Compound  Symmetry  System  Functional  Remark  Highest optical phonon frequency at Γ [cm-1]  experimental value
orthorhombic YTa<sub>3</sub>O<sub>9</sub>  #62  -  DFT (PBEsol)  without LO-TO splitting  893  -
rhombohedral CO<sub>2</sub>  #167  at 1 GPa  r2SCAN+D3(BJ)  without LO-TO splitting  2415  CO2 (alpha-CO2 (cubic), Pa-3): highest zone-centre phonon = 2344 cm⁻¹ (film, 65 K, infrared transmission spectroscopy)
tetragonal Co<sub>2</sub>Pd<sub>2</sub>GeSi  #99  -  SevenNet-l3i5 (machine-learned potential)  without LO-TO splitting  450  -
tetragonal CaIn<sub>2</sub>O<sub>4</sub>  #139  -  rev-vdW-DF2  without LO-TO splitting  676  -
Li2HCl  R-3m  +3% biaxial strain in the (0001) plane, other dimensions held  DFT (PBEsol)  without LO-TO splitting  717  -
rhombohedral Sn<sub>5</sub>STe<sub>4</sub>  #166  -  MACE-MPA-0 (machine-learned potential)  without LO-TO splitting  178  -
MgZnGaAl2  I4mm  -  DFT (PBEsol)  without LO-TO splitting  310  -
orthorhombic MgLaPtIn<sub>3</sub>  #51  -  MACE-MPA-0 (machine-learned potential)  without LO-TO splitting  313  -
monoclinic CaTiCl<sub>5</sub>  #15  -  SevenNet-0 (machine-learned potential)  without LO-TO splitting  290  -
tetragonal Al<sub>4</sub>As<sub>3</sub>Sb  #115  -  PET-OMAD-S (machine-learned potential)  without LO-TO splitting  368  -
triclinic C<sub>7</sub>H<sub>7</sub>NO<sub>3</sub>S  #2  at 4 GPa  PET-MAD-S 1.6+D3(BJ) (machine-learned potential)  without LO-TO splitting  3260  -
tetragonal TaRu<sub>4</sub>Al<sub>3</sub>  #123  -  hybrid DFT (HSE06)  without LO-TO splitting  363  -
cubic Au<sub>2</sub>CoSn  #225  -  MACE-MPA-0 (machine-learned potential)  not the ground state; without LO-TO splitting  122  -
tetragonal ZrRh<sub>6</sub>Ga  #123  -  PET-OMat-S (machine-learned potential)  without LO-TO splitting  216  -
tetragonal Ba<sub>2</sub>Al<sub>2</sub>P<sub>2</sub>O  #139  -  MACE-MPA-0 (machine-learned potential)  without LO-TO splitting  318  -
tetragonal MnPtPd<sub>2</sub>  #123  -  DFT (r2SCAN)  without LO-TO splitting  217  -
rhombohedral Sr<sub>2</sub>IrGe  #160  -  DFT (LDA)  without LO-TO splitting  238  -
tetragonal GaAl<sub>4</sub>P<sub>2</sub>As<sub>3</sub>  #119  -  SG4  without LO-TO splitting  429  -
tetragonal Nb<sub>4</sub>Ag  #87  -  DFT (PBEsol)  without LO-TO splitting  213  -
monoclinic HfZr<sub>2</sub>TiTe<sub>8</sub>  #10  -  rVV10  without LO-TO splitting  222  -
tetragonal In<sub>2</sub>AsSb<sub>2</sub>P<sub>5</sub>  #119  -  PET-OMat-S (machine-learned potential)  doubtful: it relaxed to a cell whose proportions differ from the given one's by over 8%; without LO-TO splitting  284  -
NaBaCdBi  P4/nmm  -  DFT (r2SCAN)  without LO-TO splitting  130  -
orthorhombic La<sub>3</sub>SiN  #63  -  MACE-MPA-0 (machine-learned potential)  doubtful: it relaxed to a cell whose proportions differ from the given one's by over 8%; without LO-TO splitting  274  -
hexagonal MoP  #194  +2% biaxial strain in the (0001) plane, other dimensions held  PET-OMat-S (machine-learned potential)  without LO-TO splitting  411  unstrained MoP (P-6m2): highest zone-centre phonon = 409 cm⁻¹ (single crystal, Raman at room temperature)
cubic Mn<sub>2</sub>GaS<sub>4</sub>  #227  -  DFT (PBEsol)  not the ground state; without LO-TO splitting  350  -
tetragonal Zn<sub>2</sub>SiO<sub>4</sub>  #122  -3% uniaxial strain along [001]  DFT (PBEsol)  without LO-TO splitting  920  -
tetragonal Ba<sub>2</sub>ZrPbO<sub>6</sub>  #123  -  SCAN  without LO-TO splitting  707  -
trigonal InGaAs<sub>2</sub>  #156  -  DFT (r2SCAN)  without LO-TO splitting  246  -
LiNbIrTl  F-43m  -  DFT (PBEsol)  without LO-TO splitting  394  -
C5FeSe5  C2/c  -  rVV10  without LO-TO splitting  1171  -
monoclinic K<sub>2</sub>CaZrSe<sub>4</sub>  #10  -  PET-MAD-S 1.6 (machine-learned potential)  without LO-TO splitting  239  -
orthorhombic SnPtSe<sub>4</sub>  #74  -  PET-OMat-S (machine-learned potential)  without LO-TO splitting  220  -